{"formula": "LaMn3Rh3P4", "sg": "P-6m2", "xc": "PET-OMat-S (machine-learned potential)", "volume [Å³/atom]": 14.1}
{"formula": "NiAuBi3", "sg": "P2_1/m, No. 11", "xc": "DFT (PBEsol)", "volume [Å³/atom]": 24.0}
{"formula": "Ba3SrMg4Ag4", "sg": "Amm2", "xc": "DFT (PBEsol)", "volume [Å³/atom]": 29.5}
{"formula": "SrSnS2", "sg": "P2_1/m, No. 11", "xc": "PET-OMat-S (machine-learned potential)", "volume [Å³/atom]": 27.0}
{"formula": "Sr2CuO3", "sg": "Immm, No. 71", "xc": "MACE-MPA-0 (machine-learned potential)", "volume [Å³/atom]": 14.9, "expt.": "volume 14.54 Å³/atom (diffraction)"}
{"formula": "IrInO4", "sg": "P2_1/c, No. 14", "xc": "DFT (r2SCAN)", "volume [Å³/atom]": 11.8}
{"formula": "ordered CrGaSe1.5S1.5", "sg": "Cm, No. 8", "xc": "r2SCAN+rVV10", "volume [Å³/atom]": 20.8}
{"formula": "Ti2MoSb", "sg": "P4/mmm, No. 123", "xc": "DFT (PBEsol)", "volume [Å³/atom]": 16.8}
{"formula": "ordered ZrNb1.5Ta0.5Ge2", "sg": "Pm, No. 6", "xc": "DFT (r2SCAN)", "volume [Å³/atom]": 17.5}
{"formula": "KRb2Pb2Cl8", "sg": "P-1, No. 2", "xc": "DFT (r2SCAN)", "volume [Å³/atom]": 41.9}
{"formula": "Eu2ZnCu3Ga4", "sg": "Cm, No. 8", "xc": "DFT (PBEsol)", "volume [Å³/atom]": 17.7}
{"formula": "ordered Mg0.25Hg0.25Zn0.5S", "sg": "Cm, No. 8", "xc": "DFT (r2SCAN)", "volume [Å³/atom]": 21.8}